Q: What does rev-vdW-DF2 give for Zr2HfN3 [#164]?
A: The cell volume per atom is 11.8 A^3/atom.

Task: estimate the PET-OMAD-S (machine-learned potential) result for CdHgSSe [#160] (-3% biaxial strain in the (0001) plane).
Answer: cell volume per atom 25.8 A^3/atom

Q: What does PBEsol give for RbBSe3 [#14] (-0.8% biaxial strain in the (100) plane)?
A: The cell volume per atom is 26.1 A^3/atom.
In the lab, unstrained RbBSe3 (P21/c) shows a volume of 26.77 Å³/atom (diffraction).

Q: What does PBE give for In3NAs2 [#71]?
A: The cell volume per atom is 20.2 A^3/atom.

Q: What does LDA give for GaAlNAs [#156]?
A: The cell volume per atom is 15.8 A^3/atom.

Q: What does r²SCAN give for trigonal Se [P3121]?
A: The cell volume per atom is 28.8 A^3/atom.
As measured, it has a volume of 27.10 Å³/atom (diffraction).

Task: estimate the GFN1-xTB (tight binding) result for HfTi2V3N6 [#12] (remark: doubtful: it relaxed to a cell whose proportions differ from the given one's by over 8%).
Answer: cell volume per atom 8.5 A^3/atom

Task: estimate the revTPSS result for TaGe [#216].
Answer: cell volume per atom 24.3 A^3/atom